DFT results

Within r2SCAN+D4, tetragonal BaC₂ in I4/mmm is found to have a cell volume per atom of 22.9 A^3/atom.

half-Heusler BiLuPt in F-43m was studied in SCAN, where its cell volume per atom equals 23.6 A^3/atom.

θ-Al₁₃Fe₄ was studied in r2SCAN+D4, where its cell volume per atom equals 14.0 A^3/atom.

rhodochrosite (CMnO₃) in R-3c was studied in B3LYP, where its cell volume per atom equals 10.6 A^3/atom. As measured, CMnO3 (R-3c) has a volume of 10.28 Å³/atom (diffraction).

Cs₃Cu₂I₅ in Pnma was studied in optB88-vdW, where its cell volume per atom equals 41.9 A^3/atom. As measured, it has a volume of 42.61 Å³/atom (diffraction).

SrIn2As2 in P63/mmc was studied in DFT (r2SCAN), where its cell volume per atom equals 28.5 A^3/atom.

CdS₄Sc₂ thiospinel was studied in rVV10, where its cell volume per atom equals 22.7 A^3/atom.

Within BLYP, AlB2-type B₂Cr in P6/mmm is found to have a cell volume per atom of 8.0 A^3/atom. As measured, it has a volume of 7.82 Å³/atom (diffraction).

Ba5Nb4O15 in P-3m1 was studied in DFT (r2SCAN), where its cell volume per atom equals 14.4 A^3/atom. Experiment gives Ba5Nb4O15 (P-3m1) a volume of 14.28 Å³/atom (298 K, diffraction).

Within optB88-vdW, B2 IrAl in Pm-3m is found to have a cell volume per atom of 13.7 A^3/atom.

Heusler CuRh₂Sn in Fm-3m was studied in DFT (r2SCAN), where its cell volume per atom equals 14.6 A^3/atom. In the lab, it shows a volume of 14.51 Å³/atom (diffraction).

BiMn₂O₅ in Pbam was studied in optB86b-vdW, where its cell volume per atom equals 11.5 A^3/atom. In the lab, it shows a volume of 11.59 Å³/atom (diffraction).

S₄Tl₃V in I-43m was studied in PBE+D3, where its cell volume per atom equals 26.4 A^3/atom. When S4Tl3V (I-43m) is measured, the volume is 26.41 Å³/atom (diffraction).

Within vdW-DF3-opt2, CuO₄S in Pnma is found to have a cell volume per atom of 11.4 A^3/atom. As measured, it has a volume of 11.27 Å³/atom (100 K, diffraction).

Within RPBE, kesterite Cu₂GeSe₄Zn is found to have a cell volume per atom of 23.5 A^3/atom. Measurements on Cu2GeSe4Zn (I-42m) find a volume of 21.73 Å³/atom (diffraction).

Heusler Pd₂SnTi was studied in DFT (PBE), where its cell volume per atom equals 16.9 A^3/atom.

Within optB86b-vdW, Cl₄CuRb₂ in Cmce is found to have a cell volume per atom of 27.6 A^3/atom. In experiments on Cl4CuRb2 (Cmce), the volume is 28.70 Å³/atom (diffraction).

Co₃Lu in R-3m was studied in vdW-DF3-opt2, where its cell volume per atom equals 13.7 A^3/atom.

Within PBE0, ClF₆Na₃Sn₂ in R-3c is found to have a cell volume per atom of 17.7 A^3/atom.

Within PBE0, chalcopyrite AlCuSe₂ is found to have a cell volume per atom of 21.9 A^3/atom. When AlCuSe2 (I-42d) is measured, the volume is 21.54 Å³/atom (diffraction).

matlockite-type BaClF in P4/nmm was studied in HSE06+D3, where its cell volume per atom equals 22.6 A^3/atom. In experiments on it, the volume is 23.25 Å³/atom (diffraction).

cubic elpasolite Cs₂F₆KMn was studied in MS2, where its cell volume per atom equals 18.6 A^3/atom.

Heusler Pd₂SnZr was studied in DFT (r2SCAN), where its cell volume per atom equals 18.0 A^3/atom.

HoPt3 in Pm-3m was studied in revPBE, where its cell volume per atom equals 17.6 A^3/atom. Experimentally, it has a volume of 16.71 Å³/atom (diffraction).